DFT results

| Compound | Space group | System | Functional | Remark | Result | measured |
|---|---|---|---|---|---|---|
| titanium orthosilicate | Cmmm, orthorhombic | - | PBEsol | doubtful: it includes the strain energy of another functional's geometry | ΔHf -2.96 eV per atom | - |
| AlInP2 | P-4m2, tetragonal | - | PBE | - | energy relative to the composition-weighted average of AlP and InP in their F-43m forms 15.72 meV/atom | - |
| Cu2InAlSe4 | I-4 | neutral In vacancy, 32-atom cell, from the pure elements | PET-MAD-S 1.6 (machine-learned potential) | - | formation energy 2.56 eV | - |
| CsKBa4As2Br4 | Imm2, orthorhombic | - | RPBE+D3 | doubtful | harmonic average of the effective mass of holes over crystal directions 2.283 m₀ | - |
| LaB5C(110) | P4mm, tetragonal | 14.7 Å thick layer | LDA | - | E_vac − EF 4.88 eV | - |
| Al2InGaN3As | Amm2 | - | LDA | doubtful: it includes the strain energy of another functional's geometry | energy relative to the composition-weighted average of In3GaN3As and Al3GaN3As in their Amm2 forms -63.35 meV/atom | - |
| wurtzite aluminum nitride(11-20) | - | 6.3 Å thick layer | PET-OMAD-S (machine-learned potential) | - | surface formation energy 2.34 J/m² | - |
| GaAl2N3 | Cm, monoclinic | neutral N vacancy (site 6 of 6), 24 atoms per supercell | HSE06 | doubtful | total magnetization of the cell 0.500 μ_B; highest spin moment of any atom 0.049 μ_B | - |
| Hf2Zr3TiN6 | P3m1, trigonal | O-on-N substitution (site 6 of 6), 5.56% O substitution | PBEsol | - | N(E) within ~0.4 eV of EF 0.335 states/eV per atom | - |
| 2H-aluminium phosphide(11-20) | - | 5.8 Å thick layer | MACE-MPA-0+D3(BJ) (machine-learned potential) | - | surface formation energy 1.03 J/m² | - |
| SrSnMoO6(11-20) | P312, trigonal | 5.3 Å thick layer | PBEsol | - | surface formation energy 0.74 J/m² | - |
| Mg2CdZnO4 | P4mm, tetragonal | Ga-on-Cd substitution, substituted fraction x = 1/4 | PBE | - | a 3.025 Å; lattice parameter c 9.729 Å; average nearest-neighbor distance at the 6-coordinate dopant site 2.137 Å; relative change in mean atomic volume 0.886 % | - |
| LiAuF6 | R-3 | - | PBEsol | - | volume 12.4 Å3/atom | - |
| PtNiGeSi | Pm, monoclinic | Co-on-Pt substitution (next to 2 Ge, 2 Ni, 2 Pt and 4 Si), substituted fraction x = 1/8 | SevenNet-0 (machine-learned potential) | - | substitution energy E_sub 0.53 eV | - |
| Zr2Br3Cl5 | P1, triclinic | - | PBE+D3(BJ) | - | volume 29.6 Å3/atom | - |
| Mn2AlSb | P2_1, monoclinic | - | r2SCAN | doubtful: it includes the strain energy of another functional's geometry | ΔHf -0.01 eV per atom | - |
| rock-salt lead(II) telluride(001) | - | 13.1 Å thick layer | PBE | - | electron affinity (EA) 3.53 eV | PbTe (Fm-3m): electron affinity 4.6 eV (photoemission) |
| In4Ga2P3Sb2As | Cm, monoclinic | - | PBE+rVV10L | doubtful: it includes the strain energy of another functional's geometry | ΔHf -0.15 eV per atom | - |
| TiTa2Ru3 | P4/mmm, tetragonal | - | PET-OMat-S (machine-learned potential) | - | G_Hill 72.16 GPa; Hill-averaged Young's modulus 196.2 GPa; C11 351.2 GPa; C12 160.5 GPa; C13 197.1 GPa; C33 288.1 GPa | - |
| alpha-tungsten(111) | - | 14.6 Å thick layer | r2SCAN+rVV10 | doubtful: it includes the strain energy of another functional's geometry | surface formation energy 4.14 J/m² | W (Im-3m): mean surface energy 2.9 J/m² (crystal-vapor) |
| NaTl-type LiZn | Fd-3m | (111) surface, 3.5 Å film | PBE | - | N(E) within ~0.2 eV of EF 0.268 states/eV per atom | - |
| MoW2O9 | Cmmm, orthorhombic | - | r2SCAN | - | volume 14.9 Å3/atom | - |
| Zr4N4Cl3I | - | 2D sheet | r2SCAN+D3(BJ)-ATM | - | harmonic average of the effective mass of holes over crystal directions 0.515 m₀ | - |
| InSbTe3 | R3m | sheet, 1 layer | PBE+D3(BJ) | - | cleavage energy Ecl 0.46 J/m² | - |
| GaAlNAs | P3m1 | neutral As vacancy, 36-atom cell, from the pure elements | r2SCAN | doubtful: it includes the strain energy of another functional's geometry | formation energy 0.75 eV | - |
| WNbS2Se2 | P3m1, trigonal | - | r2SCAN+D3(BJ)+SOC | - | N(E) within ~0.4 eV of EF 0.372 states/eV per atom | - |
| TaNbO5 | Pmn21 | P substituting for O (next to 2 Nb and 1 Ta), 1 in 20 | PW91 | doubtful: it includes the strain energy of another functional's geometry | substitution energy E_sub 6.51 eV | - |
| Pb2AlGa3O8 | P1, triclinic | - | LDA | - | energy relative to the composition-weighted average of PbGa2O4 and PbAl2O4 in their Ama2 forms 3.435 meV/atom | - |
| aluminum antimonide | F-43m, cubic | - | PBE+D3(BJ) | - | me* 0.32 m₀ | electron mass 0.39 m_e (zincblende) |
| AgNiSn2(10-10) | P-3m1, trigonal | 14.3 Å thick layer | LDA | doubtful: the k-mesh, or the interpolation on it, may be too coarse | N(E) within ~0.2 eV of EF 0.565 states/eV per atom | - |
| diphosphorus triselenide | C2/m, monoclinic | - | HSE06 | - | theoretical bandgap energy 0.62 eV | - |
| Pb2SnS2Se | P3m1, trigonal | - | PW91 | doubtful: it includes the strain energy of another functional's geometry | ΔHf -0.51 eV per atom | - |